Within DFT (PBEsol), the (11-20) surface of ferroelectric LiNbO3 (R3c) (5.1 Å film) is found to have a mean distance to the nearest neighbour of 1.853 Å, a distance between the film's outermost nuclei of 4.734 Å and a shortest distance between two atoms of 1.785 Å.

A (0 1 0)-oriented surface of monoclinic In₂GaAlN₄ (Cm) (5.0 Å thick film) was studied in AM05, where its ionization energy equals 5.06 eV.

Ni3Sn-type Mg₀.₇₅Cd₀.₂₅ was studied in DFT (PBE), where its formation energy equals -0.08 eV/atom. Experiment gives Mg3Cd (P63/mmc) a formation enthalpy of -22.6 kJ/mol for CdMg3 (298 K).

Within DFT (PBE), a (0 0 1)-oriented surface of rutile hafnium dioxide (6.4 Å thick film) is found to have a calculated band gap of 4.17 eV. As measured, HfO2 (phase not stated) has a band gap of 5.6 eV (approximate, gate dielectric).

A (112̄0)-oriented surface of hexagonal RuRh (P6̄m2) (6.7 Å thick film) was studied in DFT (PBEsol), where its mean distance to the nearest neighbour equals 2.569 Å, its distance between the film's outermost nuclei equals 5.224 Å and its shortest distance between two atoms equals 2.524 Å.

monoclinic ordered In₀.₅Al₀.₅P (Cm) was studied in DFT (PBEsol), where its calculated smallest direct gap equals 1.550 eV. Experiment gives In0.5Al0.5P (alloy, F-43m) a smallest direct gap of 2.69 eV (film, 5 K).

A 2D sheet of hexagonal gallium(II) telluride (P6₃/mmc) (2L) was studied in PBEsol+D3, where its ionization energy equals 4.86 eV. In experiments on GaTe (C2/m), the ionisation energy is 4.95 eV.

Within optB88-vdW, a (112̄0)-oriented surface of trigonal NbSiC₂ (P3m1) (8.0 Å thick film) is found to have a work function of 4.53 eV.

A (1 1 1)-oriented surface of L12 Fe₃Pd (8.6 Å thick film) was studied in EAM (force field), where its surface energy equals 1.44 J/m2.

Within DFT (PBEsol), a neutral Zn vacancy (site 1 of 3) in monoclinic MgCd₃Zn₄O₈ (Cm) (32-site supercell) (remark: doubtful: the moment doesn't fit the electron count, so bands are partly filled on this k-mesh) is found to have a net spin moment of the cell of 1.773 μB and a largest spin moment on one atom of 0.317 μB.

A (112̄0)-oriented surface of rhombohedral Mo₃Ru₃Co (R3m) (6.7 Å thick film) was studied in DFT-LDA (remark: doubtful: it includes the strain energy of another functional's geometry), where its surface energy equals 3.14 J/m2.

A (112̄0)-oriented surface of hexagonal CoAg (P6̄m2) (5.4 Å thick film) was studied in DFT (PBE), where its mean distance to the nearest neighbour equals 2.438 Å, its distance between the film's outermost nuclei equals 4.359 Å and its shortest distance between two atoms equals 2.212 Å.

Within DFT (PBE), neutral interstitial F in orthorhombic PbAl₂S₄ (Cccm) (28-atom cell, chemical potentials of the pure elements) (remark: doubtful: it includes the strain energy of another functional's geometry) is found to have a formation energy of -1.39 eV.

Si3GeO8 (C2) was studied in DFT (PBEsol), where its mean electron effective mass equals 0.59 m_e.

Within DFT (PBEsol), orthorhombic ordered InP₀.₅As₀.₅ (Pmn2₁) is found to have an elastic Debye temperature of 258.3 K.

Within PET-OMat-S (machine-learned potential), hexagonal iron germanide is found to have a volume of 14.4 Å³/atom. In experiments on FeGe (P213), the volume is 12.89 Å³/atom (diffraction).

Cd on the Ga site in rhombohedral gallium trifluoride (site fraction 1/8) was studied in DFT (PBE), where its net spin moment of the cell equals 1 μB and its largest spin moment on one atom equals 0.161 μB.

Within r2SCAN meta-GGA, trigonal Mn₃Co₃SO₅ (P31m) (remark: not the ground state) is found to have a net magnetic moment of 1.55 μB/atom.

Within PBE+D3(BJ), a sheet of β-GaSe (P63/mmc) (3 layers) is found to have a cleavage energy of 0.30 J/m2.

monoclinic ordered Si₀.₇₅Ge₀.₂₅ (Cc) was studied in DFT (PBE), where its shortest distance between two atoms other than H equals 2.339 Å.

A (112̄0)-oriented surface of rhombohedral SnPbSTe (R3m) (6.6 Å thick film) was studied in r2SCAN meta-GGA, where its surface energy equals 0.37 J/m2.

Within revPBE, a neutral Cu vacancy (site 1 of 3) in AuCuSn2 (R3) (24-atom cell) is found to have a density of states within about 0.4 eV of the Fermi level of 0.375 states/eV per atom.

Within DFT (PBEsol), tetragonal ordered Ti₀.₇₅Zr₀.₂₅O₂ (P4̄2m) is found to have a volume of 10.0 Å³/atom.

A (1 1 0)-oriented surface of zincblende indium(III) antimonide (F4̄3m) (9.4 Å thick film) was studied in DFT (PBE), where its ionization energy equals 4.58 eV. Experimentally, it has an ionisation energy of 4.77 eV (single crystal, (110) face, 300 K, p-type, 5e14 cm-3, photoelectric emission).

Within DFT (PBE), the (11-20) surface of BaSrO2 (R-3m) (5.7 Å film) is found to have an electron affinity of 1.70 eV.

A (1 1 0)-oriented surface of monoclinic Ti₂Nb₅ (C2/m) (9.0 Å thick film) was studied in DFT (PBE), where its density of states within about 0.2 eV of the Fermi level equals 1.499 states/eV per atom.

monoclinic Ge₄SSeTe₂ (Pm) was studied in DFT-LDA, where its volume equals 23.1 Å³/atom.

A 2D sheet of monoclinic HfSn₂S₆ (C2/m) (2L) was studied in PBE+D3(BJ), where its ionization energy equals 6.56 eV.

La2BiO2 (I4/mmm) was studied in AM05, where its density of states within about 0.4 eV of the Fermi level equals 0.170 states/eV per atom.

Within DFT (PBEsol), a (1 0 0)-oriented surface of orthorhombic Nb₂CN (Imm2) (7.4 Å thick film) is found to have a work function of 4.01 eV.

A neutral Y vacancy in M'-YTaO4 (P2/c) (24-atom cell) was studied in HSE06@PBE, where its calculated widest gap near the Fermi level equals 3.408 eV, its calculated gap between filled and empty levels equals 0.966 eV, its net spin moment of the cell equals 3 μB and its largest spin moment on one atom equals 0.311 μB. As measured, YTaO4 (P2/c) has an optical gap of 5.1 eV (at an unstated temperature, from absorption and luminescence, on a powder).

A neutral Ir vacancy in cubic iridium monosilicide (P2₁3) (Ir-rich environment, 32 atoms per supercell) was studied in PW91 (remark: doubtful: it includes the strain energy of another functional's geometry), where its formation energy equals 1.08 eV.